With PBEsol, we obtain for NiAuIn (Imma) (+1.6% uniaxial strain along [010], other dimensions held) a density of states N(E) averaged over approximately E_F ± 0.2 eV of 0.455 states/eV per atom, a total energy per atom referenced to zero strain of 1.694 meV per atom and a tension-positive uniaxial stress of 2.106 GPa.
Calculations on intermetallic SrCu4Sn2 (#140) (-1.2% biaxial strain in the (001) plane) with AM05 yield a density of states N(E) averaged over approximately E_F ± 0.4 eV of 0.277 states/eV per atom.
With LDA, we obtain for the magnesium mercury sulfide MgHgS2 (#8) an atomic volume of 23.4 Å^3/atom.
Calculations on GeBiTe3 (#148) with v2-sregTM yield an electron effective mass of 0.11 m_0.
With PBEsol, we obtain for cubic BaSi2 (-0.75% biaxial strain in the (001) plane) (remark: without LO-TO splitting) a highest-frequency Γ mode without LO–TO splitting of 374 cm⁻¹. Experiment gives BaSi2 (orthorhombic, Pnma) a highest zone-centre phonon of 486 cm⁻¹ (film, Raman microscopy).
Calculations on CuGePSe (#160) (+0.75% biaxial strain in the (10-10) plane) with SevenNet-l3i5 (machine-learned potential) yield a total energy per atom referenced to zero strain of 0.700 meV per atom and a mean in-plane normal stress in the tension-positive convention of 0.711 GPa.
Calculations on the calcium titanium oxide CaTi2O4 (#63) with PBEsol+DMFT yield a maximum long-time d-shell magnetic moment in the paramagnetic phase of 0.224 Bohr magnetons, a largest instantaneous d-electron local moment of 1.335 Bohr magnetons and a quasiparticle mass enhancement of 1.436.
With MACE-MPA-0 (machine-learned potential), we obtain for In7NAs6 (R3m) (+1.6% biaxial strain in the (0001) plane) an atomic volume of 28.2 Å^3/atom.
With rVV10, we obtain for C6H2F4O2 (#14) (+1% biaxial strain in the (010) plane) a total energy per atom referenced to zero strain of 0.254 meV per atom and a mean in-plane normal stress in the tension-positive convention of 0.385 GPa.
Calculations on the lanthanum copper oxide LaCuO3 (#167) (+1% uniaxial strain along [11-20]) with PET-MAD-S 1.6 (machine-learned potential) yield an atomic volume of 11.4 Å^3/atom. Experiment gives unstrained LaCuO3 (R-3c) a volume of 11.54 Å³/atom (diffraction).
Calculations on the europium tin zinc telluride Eu3SnZnTe5 (#160) (at 2 GPa) with vdW-DF2 yield a density of states N(E) averaged over approximately E_F ± 0.2 eV of 1.204 states/eV per atom, a spin polarization near E_F of 88.69 % and a highest spin magnetic moment among all atomic sites of 6.588 Bohr magnetons.
Calculations on Y5C (R-3m) (+1.2% uniaxial strain along [1-100]) with PBEsol yield a density of states N(E) averaged over approximately E_F ± 0.2 eV of 1.083 states/eV per atom, a total energy per atom referenced to zero strain of 0.966 meV per atom and a tension-positive uniaxial stress of 1.059 GPa.
With HSEsol, we obtain for Fr3HF2 (#164) a lowest zone-centre optic mode frequency (negative when imaginary) of 28.47 cm⁻¹.
Calculations on In7PN4Sb2 (#160) with GAM yield a density of states N(E) averaged over approximately E_F ± 0.4 eV of 0.244 states/eV per atom.
With r2SCAN, we obtain for intermetallic Ru5Co7 (#156) a lattice parameter along the a axis of 2.623 Å, a length of lattice vector c of 24.42 Å, a D_calc of 10.48 g/cm^3 and a nearest-neighbor distance averaged over all atoms of 2.518 Å.
With PET-OMat-S+D3(BJ) (machine-learned potential), we obtain for the aluminum tungsten oxide Al2WO6 (#162) a lowest zone-centre optic mode frequency (negative when imaginary) of 265.3 cm⁻¹.
With PBEsol, we obtain for intermetallic TiPtRu2 (#11) a density of states N(E) averaged over approximately E_F ± 0.2 eV of 0.975 states/eV per atom.
Calculations on La2Cr2CSi2 (#139) with PET-OMat-S (machine-learned potential) (remark: without LO-TO splitting) yield a highest-frequency Γ mode without LO–TO splitting of 547 cm⁻¹.
Calculations on the magnesium tin sulfide Mg4Sn3S7 (#44) (at 1 GPa) with r2SCANh yield a calculated lowest direct bandgap of 1.199 eV.
Calculations on C4Cl3CoO4Ge (R3) (at 0.5 GPa) with HSE06+D3(BJ) (remark: doubtful) yield a hole effective mass (harmonic mean over directions) of 8.760 m_0.
Calculations on the lanthanum cobalt arsenide LaCoAs2 (#129) (on the lattice of LaCoSb2) with WC yield a total magnetic moment per atom of 0.26 μ_B/atom.
With PET-MAD-S 1.6 (machine-learned potential), we obtain for beta-CsPbI3 an arithmetic mean of the Voigt and Reuss shear moduli of 6.60 GPa, a Hill-averaged Young's modulus of 17.40 GPa, a total-energy difference E − E_Pnma of 20.59 meV per atom, a Poisson's ratio ν_H in the Hill approximation of 0.319, an aggregate compressional wave velocity V_P of 2.259 km/s and a transverse acoustic velocity v_T in polycrystalline form of 1.165 km/s.
Calculations on intermetallic Ti4Mn3Fe (#139) with PBEsol yield an atomic volume of 12.6 Å^3/atom.
Calculations on SrTlO6Br (#149) with LDA yield a calculated VBM–CBM gap of 0.74 eV.